Computed values

At the LDA level, a sheet of In4Te2SeS (Pm) (2 layers) shows a reciprocal of the direction-averaged inverse hole effective mass of 1.524 m_e.

According to WC, a substitutional Fe impurity at the In site (next to 2 As, 1 P and 1 Sb) in In₆SbAs₂P₃ (P31m, #157) (1 in 18) (remark: doubtful: the moment doesn't fit the electron count, so bands are partly filled on this k-mesh) has a net spin magnetisation per cell of 4.737 Bohr magnetons and a highest spin moment of any atom of 3.391 Bohr magnetons.

At the AM05 level, the (110) surface of MgCrO4 (I41/amd) (4.7 Å film) (remark: doubtful) shows a valence band maximum below the vacuum level of 7.37 eV.

At the PBE+D3(BJ) level, InSbSTe₂ (R3m, #160) shows a lattice parameter a of 4.185 angstrom, a length of lattice vector c of 27.93 angstrom, a volumetric mass density of 6.162 g/cm3, a mean distance to the closest neighbouring atom of 2.856 angstrom and an average spacing between neighboring layers of 9.308 angstrom.

According to PET-OMat-S (machine-learned potential), ZrSiC2 (R3m) (remark: without LO-TO splitting) has an ω_max(Γ) of 750 1/cm.

According to PBEsol, the (10-10) surface of hcp Ir (P63/mmc) (11.8 Å film) has a vacuum work function of 5.60 eV. Measurements on Ir (Fm-3m) find a work function of 5.27 eV (thermionic).

According to PET-OMAD-S (machine-learned potential), lithium aluminum selenide (I4̄2d, #122) has a frequency of the highest optical mode at Γ in the computed cell of 375.1 1/cm.

According to PBE, GaIn₂As₃ (F222, #22) has a lattice parameter a of 6.033 angstrom, a b-axis lattice constant of 6.034 angstrom, a length of lattice vector c of 18.21 angstrom, a volumetric mass density of 5.251 g/cm3, a mean distance to the closest neighbouring atom of 2.597 angstrom and an average nearest-neighbor distance around Ga (CN = 4) of 2.535 angstrom.

According to PET-OMat-S (machine-learned potential), beta-silver bismuth selenide has a mean atomic volume of 25.2 Å3/atom. In the lab, AgBiSe2 (R-3m) shows a volume of 24.77 Å³/atom (diffraction).

According to optB88-vdW, SnGeSeTe (R3m, #160) (remark: doubtful: it includes the strain energy of another functional's geometry) has an E_form of -0.28 eV/atom.

At the r²SCAN level, Mg5Se2Te3 (C2/m) shows a lattice parameter a of 12.84 angstrom, a b-axis lattice constant of 5.778 angstrom and a length of lattice vector c of 9.099 angstrom.

According to PBE, the (11-20) surface of SrAl2Si2 (P-3m1) (8.4 Å film) has an electron affinity (EA) of 2.93 eV.

At the PET-OMAD-S+D3(BJ) (machine-learned potential) level, Sn₂GeSe₆ (C2/m, #12) shows an E_form of -0.29 eV/atom.

According to RPBE, Cr₂Nb₂CN (P4mm, #99) has a density of states within about 0.2 eV of the Fermi energy of 0.400 states/eV per atom.

At the rVV10 level, a (100)-oriented surface of MnLaSi (P4/nmm, #129) (8.0 Å film) shows a density of states within about 0.2 eV of the Fermi energy of 1.109 states/eV per atom, a near-EF spin polarization of -13.38 % and a highest spin moment of any atom of 1.999 Bohr magnetons.

According to SevenNet-l3i5 (machine-learned potential), PbBaSO₅ (Cm, #8) has a transverse elastic wave velocity in the polycrystal of 1.537 km/s and an elastic Debye temperature θD of 196.5 K.